Within r2SCAN+rVV10, HoOBr in R-3m (remark: 4f levels left out) is found to have a calculated VBM–CBM gap of 4.0 eV.
Within r2SCAN meta-GGA, Ba2HfNbTe6 in P-1 is found to have an atomic volume of 35 Å³ per atom.
Hg3Cd4Te6I2 in P3m1 was studied in r2SCAN meta-GGA, where its calculated minimum direct band gap equals 1.13 eV.
Within r2SCAN meta-GGA, TaReIr in I4_1/amd is found to have a ΔH_f of -0.4 eV per atom.
Within r2SCAN meta-GGA, Co2MnAl in Fm-3m is found to have a magnetization M of 1.0 μB/atom. Experiment gives Co2MnAl (Fm-3m) a saturation moment per atom of 0.99 μB (polycrystal, 5 K, SQUID magnetometry).
Within r2SCAN meta-GGA, Ta5Re2Os8Al5 in I4/m is found to have a modulus of rigidity of 145 GPa and a modulus of elasticity of 372 GPa.
Within r2SCAN+rVV10, the Na2HgTe2 (211) surface in I-42d is found to have a surface formation energy of 0.4 J m-2.
Within r2SCAN meta-GGA, YAl4N5 in Pmn2_1 is found to have a ΔH_f of -1.6 eV per atom.
Ca2NiPdNH in Pmmm (double counting: fixed, bands: pbesol, kelvin: 600) was studied in PBEsol+DMFT at 600 K with a fixed double counting, paramagnetic, where its band gap of the paramagnetic state from DMFT equals 0.0 eV, its m*/m_band (DMFT) equals 1.46, its DMFT Sommerfeld coefficient per mole of formula units equals 7.7 mJ/(mol K²), its largest persistent on-site moment along one axis in the paramagnetic DMFT solution equals 0.20 μ_B and its largest instantaneous local magnetic moment along one axis from DMFT equals 1.03 μ_B.
Within r2SCAN meta-GGA, Mg3Co2H12 in P-4m2 is found to have a bulk modulus B_0 of 62 GPa.
Within HSE06 hybrid DFT, KFeO2 in I-42d is found to have a ΔH_f of -1.8 eV per atom. As measured, KFeO2 (Pbca) has a formation enthalpy of -691 kJ/mol, or -1.79 eV/atom (298 K, thermochemical tables).
SrFe4V2O12 in R3m was studied in r2SCANh, where its atomic volume equals 13 Å³ per atom.